Calculated properties

PET-OMAD-S (machine-learned potential) run on hexagonal Mo2WC3 in P-6m2, hexagonal, P = 9 GPa finished: lowest optical phonon at the zone centre (negative if imaginary) = 161.0 cm⁻¹
DFT-PBE run on rhombohedral WTi4C5 in R-3m, rhombohedral, +0.8% isotropic strain within the (0001) plane finished: volume = 10.3 Å³/atom
DFT-PBEsol run on HfZrO4 in Pmmn, -1% biaxial strain in the (001) plane finished: lattice constant a = 3.533 Å, lattice constant b = 3.534 Å, lattice constant c = 10.36 Å, density = 8.573 g/cm³, mean distance to the nearest neighbour = 2.057 Å, shortest distance from Hf to its first shell of neighbours = 2.051 Å
DFT (r2SCAN) run on monoclinic ordered In0.75Al0.25P in Cm, monoclinic, uniaxial [001] strain of -0.8% finished: longest distance from Al to its first shell of neighbours = 2.423 Å, mean transverse strain = 0.215 %
Stillinger-Weber (force field) run on cubic ordered HgSe0.75S0.25 in P-43m, cubic (remark: without LO-TO splitting) finished: highest zone-center phonon frequency = 328 cm-1
CHGNet 0.3.0 (machine-learned potential) run on tetragonal CrN in I4/mmm, tetragonal, -3% isotropic strain within the (001) plane finished: energy relative to the unstrained cell = 10.29 meV/atom, mean in-plane stress, positive in tension = -6.228 GPa
DFT (LDA) run on tetragonal ordered Sn0.5Si0.5O2 in I-4m2, tetragonal finished: calculated smallest direct gap = 2.676 eV
DFT-PBE run on tetragonal MnO2 in P42nm, tetragonal, -3% isotropic strain within the (001) plane finished: volume = 9.1 Å³/atom; vs experiment: unstrained MnO2 (P42/mnm): volume = 9.26 Å³/atom (diffraction)